Simulation summary

At the r2SCAN level, Pa2GeO6 (space group P-1) shows a calculated band gap of 2.0 eV.
According to BEEF-vdW, Li9RhPt6Al20 (space group C2/m) has a calculated band gap of 0.0 eV.
At the HSE06 level, dicesium telluride (space group Pnma) shows a calculated band gap of 2.6 eV. In experiments on Cs2Te (Pnma), the band gap is 3.3 eV.
At the DD-r2SCANH with spin-orbit coupling level, LiSbO3 (space group C2/m) shows a calculated band gap of 6.4 eV.
According to HSE06, Na3In2P3 (space group Cmc21) has a calculated band gap of 1.4 eV. Measurements on it find a band gap of 1.27 eV (powder, UV-Vis reflectance).
According to r2SCAN, HfSnO4 (space group Amm2) has a calculated band gap of 2.2 eV.
According to HSE06, BaCdH4 (space group Pnma) has a calculated band gap of 3.5 eV.
According to HSE06, VSi2O6 (space group P-1) has a calculated band gap of 2.8 eV.
According to r2SCAN+U, CuVO4 (space group C2/c) has a calculated band gap of 0.7 eV.
According to r2SCAN, Ir3Si2 (space group P-3m1) (nonmagnetic calculation) has a calculated band gap of 0.0 eV.
According to r2SCAN, ScFe4Zn (space group P63mc) has a calculated band gap of 0.0 eV.
According to HSE06, BiAlO4 (space group I41md) has a calculated band gap of 1.3 eV.
According to G0W0 with spin-orbit coupling, scheelite-type hafnium(IV) silicate (space group I41/a) has a calculated band gap of 7.5 eV. When HfSiO4 (amorphous) is measured, the band gap is 6.0 eV.
According to HSE06, BiVO3 (space group R3c) has a calculated band gap of 2.2 eV.
At the HSE06 level, BaAl2ThO6 (space group P-1) shows a calculated band gap of 5.6 eV.
According to HSE06, AgNiAlCl6 (space group R3) has a calculated band gap of 3.7 eV.
According to HSE06, hexagonal lanthanum oxysulphide has a calculated band gap of 4.1 eV.
At the r2SCAN level, Ni7ZnP2 (space group I4/mmm) shows a calculated band gap of 0.0 eV.
According to HSE06, Y3SiTe6 (space group C2/m) has a calculated band gap of 1.7 eV.
According to HSE06, NaSr2IrO6 (space group P21/c) has a calculated band gap of 1.2 eV.
At the DD-RSH-CAM with spin-orbit coupling level, La3Bi5O8I4Br4 (space group Cmm2) shows a calculated band gap of 3.2 eV.
According to HSE06, InTa4Se8 (space group R3m) has a calculated band gap of 0.7 eV.
According to r2SCAN, K4ZnO3 (space group P-1) has a calculated band gap of 2.3 eV.
At the HSE06 level, Sr4PdSe3 (space group R-3m) shows a calculated band gap of 1.2 eV.